First-principles data

- RhGe [Pnma], (001) facet, 12.9 Å thick: r²SCAN+SOC E_vac − EF 4.67 eV
- β-H₂CdO₂, biaxially strained by +1% in the ordered crystal's own (0001) plane: PBE0@PBE computed largest gap near EF 3.967 eV, computed HOMO-LUMO energy gap ΔEHL 3.967 eV; vs expt.: H2CdO2 (P-3m1): band gap 4.45 eV (nanostructure, 40 nm, optical absorption)
- Zn₃MgO₄ [Pm], nitrogen-for-oxygen substitution (N_{O}) (site 4 of 4), 12.5% N-doped: PBE (remark: doubtful) total magnetic moment per cell 1 μB, highest spin moment of any atom 0.447 μB
- CdBr₂, indium-for-cadmium substitution (In_{Cd}) in a sheet, 1 in every 12 substituted: HSE06 ionization potential 5.65 eV
- Cs₂NF, (100)-oriented film, ~7 Å thick, indexed on the ordered crystal's axes: PW91 ionization potential 4.12 eV
- tetragonal TiCaO₃: PBEsol theoretical density 4.071 g/cm^3, average nearest-neighbor distance 2.037 angstrom, lattice constant a 5.345 angstrom, cell parameter along the c axis 7.763 angstrom, average distance d_avg from Ca to the 12 nearest atoms 2.710 angstrom; vs expt.: a = 5.498, c = 7.783 Å (tetragonal I4/mcm, high-temperature phase, above 1498 K transition); TiCaO3 (perovskite, orthorhombic Pbnm, Pnma): density 4.044 g/cm³ (from unit cell)
- rhombohedral Al₄C₃ [R-3m], neutral antisite carbon on the aluminum sublattice (C_{Al}) (4-fold site), 28-atom simulation cell, -1.5% equibiaxial strain parallel to (0001): BLYP (remark: doubtful: the moment doesn't fit the electron count, so bands are partly filled on this k-mesh) total magnetic moment per cell 0.872 μB, highest spin moment of any atom 0.139 μB
- ZrSiC₂ [P3m1], gallium-for-silicon substitution (Ga_{Si}) (site 3 of 3), 1 in every 9 substituted: PBEsol computed largest gap near EF 0.681 eV, computed HOMO-LUMO energy gap ΔEHL 0.000 eV
- Ga₈Se₇S [Cm], germanium-for-gallium substitution (Ge_{Ga}) (site 2 of 8), 1 in every 16 substituted: PET-OMat-S+D3(BJ) (machine-learned potential) substitution energy 1.25 eV
- HfGeZr₂S₈ [P-42m], neutral vacant sulfur site (Va_{S}) (3-fold site), 24-atom supercell, referenced to the pure elements: revPBE (remark: doubtful: it includes the strain energy of another functional's geometry) ΔEf 1.35 eV
- ilmenite SnZnO₃, indium-for-tin substitution (In_{Sn}), 1 in every 8 substituted: PBE+D3(BJ) total magnetic moment per cell 0.993 μB, highest spin moment of any atom 0.087 μB
- GeSn₄SiN₈ [Pm]: PET-OMAD-S (machine-learned potential) E_form -0.05 eV/atom
- PbGeAs₂ [Cm], 2D slab, number of layers: 1: PBE+D3(BJ) E_form 0.28 eV/atom
- SnSSe [Cm], 2D slab, number of layers: 1: PBE+D3 (remark: doubtful) ionization potential 6.29 eV
- Sn₂HfS₆ [R-3], 2D slab, number of layers: 1: r²SCAN+rVV10 ionization potential 7.15 eV
- 1T-TiSe₂: LDA (VWN) density of electronic states g(E) within roughly 0.2 eV on either side of the Fermi level 0.327 states/eV per atom, avg. Fermi velocity vF 4.248 10⁵ m/s